Calculations on NaCl-type AlSb with r²SCAN yield a volume of 23.5 Å3/atom. Experiment gives AlSb (F-43m) a volume of 28.86 Å³/atom (diffraction).

With GGA-PBEsol, we obtain for WVO4 (space group Pc) (remark: doubtful: the average over energy may be far from the value at the Fermi level itself, and can even change the other way) a D(E) averaged from about 0.4 eV below to about 0.4 eV above E_F of 0.432 states/eV per atom.